First-principles data

[PBEsol] La17O36SbSc6 (P1): compression modulus = 124 GPa
[r²SCAN] Dy3Rh2Ga9 (Immm), neutral Ga vacancy, Ga-rich: defect formation enthalpy ΔHf = 1.36 eV
[r²SCAN] CdCu2GeS3Te (Cm), (111) surface: E_surf = 0.43 J/m^2
[the study of doping limits (r2SCAN+rVV10, against HSE06's band edges)] CuZn2GaS4 (I-42m): n-type doping limit below the CBM = 0.91 eV, E_pin(p-type) − E_VBM = 0.35 eV
[r²SCAN] Cs2ZrO3 (Cmcm): depth of the electron polaron state below the conduction band minimum = 0.72 eV, electron self-trapping energy = 0.09 eV, depth of the self-trapped electron level on Zr = 0.72 eV
[r²SCAN] wollastonite-type CaGeO3: E_form = -2.51 eV atom⁻¹ [experimental value: formation enthalpy -1280 kJ/mol (298 K, thermochemical tables)]
[r²SCAN] AlInN2 (P3m1), elements: metals: lowest antisite pair formation energy = -1.01 eV
[r2SCAN+rVV10] MnGa3(NO2)4(NO3)16 (P1), (210) surface (remark: perhaps lowered by a distortion): E_surf = 0.24 J/m^2